First-principles data

compound & space group & case & expt. & method & remark & volume per atom [A^3/atom] \\
\hline
La5AlO9 & R3 & - & - & PBE & - & 16.1 \\
C1 N1 Ti1 W1 & Cm, #8 & - & - & PBEsol & - & 9.9 \\
As1 Bi3 Ca2 Mg4 & Cm, #8 & -1.2% uniaxial strain along [001] & - & MACE-MPA-0 (machine-learned potential) & - & 28.7 \\
matlockite-type BaFI & P4/nmm & - & volume 28.74 Å³/atom (diffraction) & PBEsol+D3(BJ) & - & 26.8 \\
Sb2 Se2 Sn1 Te2 & R3m, #160 & +1% uniaxial strain along [1-100] & - & rev-vdW-DF2 & - & 29.8 \\
As1 B2 Sb1 & R3m, #160 & -1% uniaxial strain along [0001] & - & optB88-vdW & - & 16.2 \\
delta-V$_2$O$_5$ & - & - & V2O5 (Pmmn): volume 12.91 Å³/atom (diffraction) & PBE & - & 10.7 \\
Ge3 Si1 & P$\bar{6}$m2, #187 & - & - & PBE & - & 22.9 \\
Fe1 Nb1 P1 & F$\bar{4}$3m, #216 & - & - & r2SCAN+rVV10 & - & 14.0 \\
BaLuAl4Ge4 & P2/m & - & - & SevenNet-0 (machine-learned potential) & - & 23.0 \\
IrCu2Al3 & Fmm2 & at 3 GPa & - & revPBE & - & 14.0 \\
LiNb2O4 & Fd-3m & - & - & r²SCAN & - & 11.4 \\
Ca1 O9 Sr2 Ti3 & P4/mmm, #123 & at 4.5 GPa & - & rigid-ion Morse (force field) & - & 11.6 \\
TaW & Pm-3m & - & - & r²SCAN & - & 16.9 \\
InGaAlP3 & P3m1 & +1% biaxial strain in the (0001) plane & - & GFN1-xTB (tight binding) & - & 23.5 \\
6H-SiC & P6$_3$mc, #186 & started as P63mc (form 2) & volume 10.36 Å³/atom (6-layer polytype, diffraction) & LDA & - & 10.1 \\
B2 Ba1 Cu1 O5 & C2, #5 & +4.5% biaxial strain in the (001) plane & unstrained B2 Ba1 Cu1 O5 (C2): volume 13.04 Å³/atom (diffraction) & PET-OMat-S (machine-learned potential) & - & 14.1 \\
Mo1 Si8 V1 W2 & P2/m, #10 & - & - & PET-MAD-S 1.6 (machine-learned potential) & - & 13.1 \\
FeZn13 & C2/m & - & volume 14.66 Å³/atom (293 K, diffraction) & PBEsol & - & 13.8 \\
Ca1 Co1 Ni1 P2 & I$\bar{4}$m2, #119 & +2.4% uniaxial strain along [001] & - & CHGNet 0.3.0 (machine-learned potential) & - & 14.2 \\
CdZn4Te5 & I-4m2 & at 4 GPa & - & PBE+D4 & - & 27.8 \\
Ag1 Li1 O6 Ta2 & Cmmm, #65 & - & - & MACE-MPA-0+D3(BJ) (machine-learned potential) & - & 12.0 \\
cubic perovskite CaTiO$_3$ & - & +2% biaxial strain in the (001) plane & unstrained CaTiO3 (Pnma): volume 11.18 Å³/atom (diffraction) & PET-OMat-S (machine-learned potential) & - & 12.1 \\
Ge1 O1 P2 Si1 & P2$_1$, #4 & - & - & SevenNet-l3i5 (machine-learned potential) & - & 18.3 \\
Ge1 Ti1 W1 & C2/m, #12 & - & - & MACE-MPA-0 (machine-learned potential) & doubtful & 16.2 \\
TiPdGe & P-62m & -0.5% biaxial strain in the (0001) plane & unstrained TiPdGe (P-62m): volume 15.52 Å³/atom (293 K, diffraction) & PBE & - & 15.8 \\
D03 Fe3Ga & Fm-3m & - & Fe3Ga (Pm-3m): volume 12.45 Å³/atom (diffraction) & MACE-MPA-0 (machine-learned potential) & - & 12.3 \\
Ba1 O3 Ti1 & Amm2, #38 & - & volume 12.85 Å³/atom (diffraction) & rigid-ion Morse (force field) & doubtful & 12.8 \\
N1 Na1 O2 & Imm2, #44 & -1.2% biaxial strain in the (100) plane & unstrained N1 Na1 O2 (Imm2): volume 13.92 Å³/atom (diffraction) & PBE+D4 & - & 13.4 \\
Al3 As2 Ga1 Sb2 & Fmm2, #42 & +0.8% biaxial strain in the (001) plane & - & MACE-MPA-0 (machine-learned potential) & - & 26.6 \\
Hf1 O9 Pb3 Zr2 & Amm2, #38 & - & - & SevenNet-l3i5 (machine-learned potential) & - & 15.0 \\
Cd4ZnTe5 & Imm2 & -2% biaxial strain in the (001) plane & - & PBE & - & 33.9 \\